Simulation summary

In the lab, Cs2Ga6Ge3Te14 (P-3m1) shows a density of 5.309 g/cm³ (trigonal, X-ray density). With r²SCAN+rVV10, we obtain for trigonal Cs2Ga6Ge3Te14 in P-3m1, No. 164 a mass per unit volume of 5.26 g/cc, an energy relative to the most stable decomposition products of -42 meV/atom and an E_coh of 3.18 eV/atom.
With r2SCAN, we obtain for orthorhombic LuAl3O6 in Pca21, No. 29 a total magnetic moment per atom of 0.0 Bohr magnetons per atom.
Calculations on BiVSiO6 in P-1 with r²SCAN+rVV10 yield an E_f of -2.3 eV/atom.
Calculations on tetragonal V5Mn2Zn3 in P4/mmm, No. 123 with r2SCAN yield an E_f of -0.1 eV/atom.
With r2SCAN, we obtain for VRu3Rh2Ir2 in Fmmm a mass per unit volume of 14.37 g/cc, an E_coh of 6.26 eV/atom and a N(EF) of 0.909 per eV per atom.
With r2SCAN, we obtain for K2LiIrH6 in P-3m1 a mass per unit volume of 3.37 g/cc, an energy relative to the most stable decomposition products of -42 meV/atom and an E_coh of 2.97 eV/atom.
With r²SCAN+rVV10, we obtain for AlC3N5 in Pmmn an atomic volume of 9 Å^3/atom.
Calculations on orthorhombic VSI in Pnma, No. 62 with HSE06 yield a theoretical VBM–CBM gap of 1.1 eV.
Calculations on MgCo2Ge2 in I4/mmm with r2SCAN yield a total magnetic moment per atom of 0.0 Bohr magnetons per atom.
Calculations on monoclinic CuAs2O6 in C2/m, No. 12 with r²SCAN+U yield an E_f of -1.3 eV/atom.
Calculations on monoclinic FeCuC in Pm, No. 6 with r2SCAN yield an E_f of 0.1 eV/atom.
With diffusion Monte Carlo on cohesion (with LDA's fixed nodes), we obtain for Cs2TeO3 in P-3m1 an E_coh (DMC) of 3.52 eV/atom.
Calculations on orthorhombic CoPdGe in Pnma, No. 62 with PBEsol yield a mass per unit volume of 10.14 g/cc, an energy relative to the most stable decomposition products of 48 meV/atom and a N(EF) of 0.78 per eV per atom.
Calculations on Al3WO6 in R32 with HSE06 yield a theoretical minimum direct energy gap of 2.42 eV and a theoretical band-gap energy (incl. SOC) of 1.78 eV.
With r2SCAN, we obtain for trigonal Cu3Al20Sb21 in P3, No. 143 an E_f of -0.2 eV/atom.
With r2SCAN, we obtain for Heusler Fe2TiSi (spin-unpolarized) an E_f of -0.5 eV/atom.
With r2SCAN, we obtain for triclinic La2CuSiN4 in P-1, No. 2 an atomic volume of 15 Å^3/atom.
Calculations on monoclinic bismuth diselenide (BiSe2) in C2/m, No. 12 with G0W0 with spin-orbit coupling yield a theoretical VBM–CBM gap of 1.1 eV.
With HSEsol, we obtain for tetragonal Cs2SbICl5 in P4/mmm, No. 123 an atomic volume of 34 Å^3/atom.
With r²SCAN+rVV10, we obtain for Sn2MoO7 in P21/c an E_f of -2.0 eV/atom.
Calculations on the (0001) surface of hexagonal FeGe in P6/mmm with r2SCAN yield a work function φ of 5.0 eV.
With r2SCAN, we obtain for In2RuO5 in P-3c1 an atomic volume of 12 Å^3/atom.
Calculations on BiRu3O9 in P3c1 with r²SCAN+rVV10 yield a G of 64 GPa and a modulus of elasticity of 167 GPa.
With r2SCAN, we obtain for monoclinic Ba3Sb2P4 in P21, No. 4 an E_f of -0.9 eV/atom.
Calculations on rhombohedral Ta4Ge in R-3m, No. 166 with r2SCAN yield a mass per unit volume of 15.13 g/cc, an energy relative to the most stable decomposition products of 268 meV/atom, an E_coh of 7.14 eV/atom and a N(EF) of 0.72 per eV per atom.
Calculations on the (001) surface of monoclinic Sr8Ru4WTeO24 in C2/m, No. 12 with r2SCAN yield a VBM depth below vacuum of 4.2 eV.
With r²SCAN+rVV10, we obtain for cubic LiLuPtSn in F-43m, No. 216 a mass per unit volume of 11.55 g/cc, an energy relative to the most stable decomposition products of -39 meV/atom and an E_coh of 4.94 eV/atom.
Calculations on monoclinic Al4As2Se3 in Cm, No. 8 with r²SCAN+rVV10 yield a total magnetic moment per atom of 0.0 Bohr magnetons per atom.
Calculations on monoclinic BaAuGaO4 in P2/c, No. 13 with r2SCAN yield an atomic volume of 17 Å^3/atom.
When ThSi (Pnma) is measured, the volume is 24.08 Å³/atom (diffraction). With r2SCAN, we obtain for orthorhombic thorium monosilicide (ThSi) in Cmcm, No. 63 an atomic volume of 24 Å^3/atom.
Calculations on rhombohedral Be3CO in R-3, No. 148 with HSE06 yield a theoretical minimum direct energy gap of 3.63 eV.
Calculations on orthorhombic MgNiMnO4 in Pmma, No. 51 with r²SCAN+U yield a G of 90 GPa and a modulus of elasticity of 223 GPa.